First-principles data

| crystal | space group | case | observed | theory | remark | result |
|---|---|---|---|---|---|---|
| Pt-Au-Sn compound PtAuSn4 | P4/mmm, tetragonal | - | - | LDA | - | average DOS within approximately ±0.2 eV of the Fermi level 0.456 states/eV per atom |
| Ta-Al compound TaAl | P21/m, monoclinic | - | - | r²SCAN | - | average DOS within approximately ±0.2 eV of the Fermi level 0.434 states/eV per atom; mean Fermi speed 4.684 10⁵ m/s; directionally averaged bare plasma frequency 4.377 eV; ⟨ρλ⟩ (orientational average) 14.28 10⁻¹⁶ Ω m² |
| Nb-Mn compound NbMn | Pm-3m, cubic | - | - | HSE06 | - | average DOS within approximately ±0.2 eV of the Fermi level 0.237 states/eV per atom; mean Fermi speed 8.566 10⁵ m/s; Voigt–Reuss–Hill shear modulus 128.0 GPa; Hill-averaged Young's modulus 325.0 GPa; single-crystal elastic constant C11 476.7 GPa; single-crystal elastic constant C12 114.6 GPa |
| BaTaO3 (barium tantalum oxide) | Pm-3m, cubic | - | - | vdW-DF-cx | - | average DOS within approximately ±0.2 eV of the Fermi level 0.230 states/eV per atom |
| TaNbGe | Fmmm | on the lattice of TaNbSi | - | r2SCAN+SOC | - | average DOS within approximately ±0.2 eV of the Fermi level 0.580 states/eV per atom |
| VCoGe (vanadium cobalt germanide) | P63/mmc, hexagonal | -2.4% biaxial strain in the (0001) plane, other dimensions held | - | PBEsol | doubtful: the average over energy may be far from the value at the Fermi level itself, and can even change the other way | average DOS within approximately ±0.2 eV of the Fermi level 0.992 states/eV per atom |
| V-Fe compound VFe2 | Immm, orthorhombic | - | - | WC | doubtful | average DOS within approximately ±0.2 eV of the Fermi level 0.657 states/eV per atom; mean Fermi speed 3.563 10⁵ m/s; near-EF spin polarization 7.63 %; highest spin moment of any atom 2.130 μ_B |
| hcp Ag | P63/mmc | +2% biaxial strain in the (11-20) plane, other dimensions held | - | HSE06 | - | average DOS within approximately ±0.2 eV of the Fermi level 0.258 states/eV per atom; mean Fermi speed 14.56 10⁵ m/s; strain energy Es 7.786 meV/atom; average in-plane stress (σxx + σyy)/2 (tensile > 0) 3.376 GPa |
| Ru-Pt compound RuPt | P4/mmm, tetragonal | +5.4% shear strain between [100] and [001] | - | SCAN | - | average DOS within approximately ±0.2 eV of the Fermi level 1.221 states/eV per atom; mean Fermi speed 5.193 10⁵ m/s; strain energy Es 29.18 meV/atom; shear component of the stress tensor 12.13 GPa |
| Ag3Au3O4 | R-3m | - | - | LDA | - | average DOS within approximately ±0.2 eV of the Fermi level 0.717 states/eV per atom |
| Ti2Ge | I4/mcm | - | - | r²SCAN | - | average DOS within approximately ±0.2 eV of the Fermi level 0.463 states/eV per atom |
| Pt-Cd-Ga compound Pt2CdGa | P4/mmm, tetragonal | - | - | r²SCAN | - | average DOS within approximately ±0.2 eV of the Fermi level 0.282 states/eV per atom; mean Fermi speed 8.408 10⁵ m/s; directionally averaged bare plasma frequency 6.650 eV; intraband plasma energy for polarisation parallel to the basal plane 6.217 eV; unscreened plasma frequency along c 7.440 eV; ⟨ρλ⟩ (orientational average) 12.98 10⁻¹⁶ Ω m² |
| YbOCl | R-3m | at 2 GPa | - | rVV10 | - | average DOS within approximately ±0.2 eV of the Fermi level 3.920 states/eV per atom |
| Zr-In-Ga compound ZrInGa2 | I-4m2, tetragonal | on the lattice of ZrInAl2 | - | r²SCAN | - | average DOS within approximately ±0.2 eV of the Fermi level 0.288 states/eV per atom; mean Fermi speed 7.452 10⁵ m/s; directionally averaged bare plasma frequency 4.966 eV; intraband plasma energy for polarisation parallel to the basal plane 5.097 eV; unscreened plasma frequency along c 4.693 eV; ⟨ρλ⟩ (orientational average) 16.47 10⁻¹⁶ Ω m² |
| SnGe2 (tin germanide) | P-3m1, trigonal | -1% biaxial strain in the (0001) plane | - | BEEF-vdW | - | average DOS within approximately ±0.2 eV of the Fermi level 0.071 states/eV per atom; strain energy Es 2.143 meV/atom; average in-plane stress (σxx + σyy)/2 (tensile > 0) -1.098 GPa |
| Zr-Ag-Sn compound ZrAgSn | I4mm, tetragonal | - | - | PBEsol | - | average DOS within approximately ±0.2 eV of the Fermi level 0.628 states/eV per atom; mean Fermi speed 4.387 10⁵ m/s; single-crystal elastic constant C11 133.5 GPa; single-crystal elastic constant C12 77.80 GPa; single-crystal elastic constant C13 88.97 GPa; single-crystal elastic constant C33 114.6 GPa |
| Mo-Au compound Mo3Au2 | I4/mmm, tetragonal | - | - | r²SCAN | - | average DOS within approximately ±0.2 eV of the Fermi level 0.644 states/eV per atom |
| Ta-Fe compound Ta5Fe | P4/mmm, tetragonal | -2.4% biaxial strain in the (100) plane | - | r2SCAN+rVV10 | - | average DOS within approximately ±0.2 eV of the Fermi level 0.885 states/eV per atom; near-EF spin polarization 6.13 %; highest spin moment of any atom 1.640 μ_B; strain energy Es 15.88 meV/atom; average in-plane stress (σxx + σyy)/2 (tensile > 0) -6.221 GPa |
| AlBAsSb | Pmm2, orthorhombic | -1% biaxial strain in the (001) plane | - | PBEsol | - | average DOS within approximately ±0.2 eV of the Fermi level 0.104 states/eV per atom; strain energy Es 1.924 meV/atom; average in-plane stress (σxx + σyy)/2 (tensile > 0) -1.408 GPa |
| VGe2W3 | P4/mmm, tetragonal | - | - | PBEsol | - | average DOS within approximately ±0.2 eV of the Fermi level 0.626 states/eV per atom; Voigt–Reuss–Hill shear modulus 78.81 GPa; Hill-averaged Young's modulus 212.7 GPa; single-crystal elastic constant C11 328.4 GPa; single-crystal elastic constant C12 168.2 GPa; single-crystal elastic constant C13 183.5 GPa |
| VSi (vanadium silicide) | P213, cubic | on the lattice of CrSi | - | LDA | - | average DOS within approximately ±0.2 eV of the Fermi level 0.459 states/eV per atom |
| L12 ZrAl3 | Pm-3m | on the lattice of ZrPt3 | - | r2SCAN-L | - | average DOS within approximately ±0.2 eV of the Fermi level 0.453 states/eV per atom; mean Fermi speed 7.155 10⁵ m/s |
| Zr2NiGe | P21/m | - | - | PBEsol | - | average DOS within approximately ±0.2 eV of the Fermi level 0.962 states/eV per atom; Voigt–Reuss–Hill shear modulus 61.47 GPa; Hill-averaged Young's modulus 161.4 GPa; Voigt-Reuss-Hill Poisson ratio ν_VRH 0.313; aggregate compressional wave velocity VP 5.500 km s⁻¹; transverse sound velocity vt of the polycrystalline aggregate 2.869 km s⁻¹ |
| PdAuNiSn | P3m1 | on the lattice of InAuNiSn | - | WC | - | average DOS within approximately ±0.2 eV of the Fermi level 0.521 states/eV per atom; mean Fermi speed 4.485 10⁵ m/s |
| Hg2Zn | P-3m1 | - | - | PBEsol | - | average DOS within approximately ±0.2 eV of the Fermi level 0.310 states/eV per atom; Voigt–Reuss–Hill shear modulus 6.70 GPa; Hill-averaged Young's modulus 19.26 GPa; Voigt-Reuss-Hill Poisson ratio ν_VRH 0.437 |
| γ''-Ni3Nb | I4/mmm, tetragonal | - | - | LDA | - | average DOS within approximately ±0.2 eV of the Fermi level 0.407 states/eV per atom; mean Fermi speed 4.140 10⁵ m/s |
| LaNiSi | I41md | - | - | PBEsol | - | average DOS within approximately ±0.2 eV of the Fermi level 0.765 states/eV per atom |
| A15 AuV3 | - | - | - | LDA | doubtful: the average over energy may be far from the value at the Fermi level itself, and can even change the other way | average DOS within approximately ±0.2 eV of the Fermi level 1.734 states/eV per atom |
| MoCr8 | I4/mmm | - | - | vdW-DF3-opt2 | - | average DOS within approximately ±0.2 eV of the Fermi level 0.690 states/eV per atom |
| Ag-Al compound Ag8Al | I4/mmm, tetragonal | - | - | rev-vdW-DF2 | - | average DOS within approximately ±0.2 eV of the Fermi level 0.275 states/eV per atom |
| Heusler TiCo2Al | Fm-3m | +3.6% biaxial strain in the (001) plane | unstrained TiCo2Al (Fm-3m): ordered moment = 0.35 μB (for Co) | HSE06 | doubtful | average DOS within approximately ±0.2 eV of the Fermi level 0.317 states/eV per atom; near-EF spin polarization 33.68 %; highest spin moment of any atom 1.220 μ_B |
| Au-Pd-In compound Au4PdIn | C2/m, monoclinic | - | - | SOGGA | - | average DOS within approximately ±0.2 eV of the Fermi level 0.322 states/eV per atom |